- intermetallic LiAu (space group P4/nmm), 2 + 2 superlattice: DFT-HSE06 density of states within about 0.4 eV of the Fermi level 0.170 states/eV per atom
- SiTeH2 (space group Cm): DSH calculated band gap 2.47 eV
- Sr4HfPbO8 (strontium hafnium lead oxide) (space group P2/m): MS-B86bl calculated band gap 2.04 eV
- PSeCl (space group P21/m): AFQMC cohesive energy 2.680 eV/atom
- BaYAgTe3 (barium yttrium silver telluride) (space group Cmcm): DFT-r2SCAN volume 32.8 Å³/atom; vs experiment: volume 31.42 Å³/atom (diffraction)
- intermetallic Ta4W (space group I4/m): DFT-HSE06 volume 17.6 Å³/atom
- cotunnite-type PbBr2, at 2 GPa: DFT-PBEsol shear modulus (Hill average) 11.52 GPa, Young's modulus (Hill average) 31.40 GPa, Poisson's ratio (Hill average) 0.363, longitudinal speed of sound in a polycrystal 2.708 km/s, transverse speed of sound in a polycrystal 1.257 km/s
- Ca2PdAgP2 (calcium palladium silver phosphide) (space group P-6m2), on the lattice of Ca2PdCuP2: HSEsol+SOC calculated band gap 0.00 eV
- ScGaAl2N4 (space group Cmmm), at 12 GPa: WC calculated smallest direct gap 2.205 eV
- GaAlN2 (gallium aluminum nitride) (space group P4/nmm), at 5 GPa: SCAN calculated band gap 2.72 eV
- PdSbAs (space group Pmn21), +1.6% biaxial strain in the (001) plane, other dimensions held: SevenNet-0 (machine-learned potential) (remark: doubtful: it relaxed to a cell whose proportions differ from the given one's by over 8%) energy relative to the unstrained cell 5.231 meV/atom, mean in-plane stress, positive in tension 2.344 GPa
- Mo6GaSi (molybdenum gallium silicide) (space group Pm-3): PET-MAD-S 1.6 (machine-learned potential) (remark: without LO-TO splitting) top optical phonon 298 cm-1
- Si3C (space group P3m1), at 10 GPa: DFT-PBEsol volume 13.2 Å³/atom
- CaCu2GaSi (calcium copper gallium silicide) (space group I4mm): rMS-RPBEl volume 17.2 Å³/atom
- Na2CuAsS4 (space group I-42m): HSEsol calculated smallest direct gap 1.999 eV, hole mass (harmonic mean over directions) 1.586 m_e
- CsAg2Cl2I (space group P21/m): DFT-PBEsol volume 31.7 Å³/atom
- intermetallic WMoRuNi (space group Pmmm): optPBE-vdW calculated band gap 0.00 eV
- ZrTi2SSe5 (space group Cm): BEEF-vdW energy of formation -1.21 eV/atom
- Sr4As2ClBr (space group P2/m), +2% biaxial strain in the (100) plane, other dimensions held: EV93 calculated band gap 1.91 eV
- AgCd2InSe2S2 (space group Fmm2): DFT-PBEsol (remark: without LO-TO splitting) top optical phonon 294 cm-1
- AgGa4AlSe8 (space group P-42m): HISS+SOC calculated smallest direct gap 2.114 eV
- AlP (space group P42/mnm): DFT-HSE06 calculated smallest direct gap 2.595 eV; vs experiment: AlP (F-43m): smallest direct gap 3.56 eV (300 K)
- intermetallic BaCaCu2Ag2 (space group P-3m1): DFT-r2SCAN density of states within about 0.2 eV of the Fermi level 0.360 states/eV per atom, Drude plasma energy (mean over directions) 4.179 eV, Drude plasma energy (in the basal plane) 4.708 eV, resistivity times mean free path, ρλ (mean over directions) 20.42 10⁻¹⁶ Ω m², resistivity times mean free path, ρλ (in the basal plane) 16.97 10⁻¹⁶ Ω m²
- VIrCo (space group P63/mmc): DFT-HSE06 (remark: without LO-TO splitting) top optical phonon 292 cm-1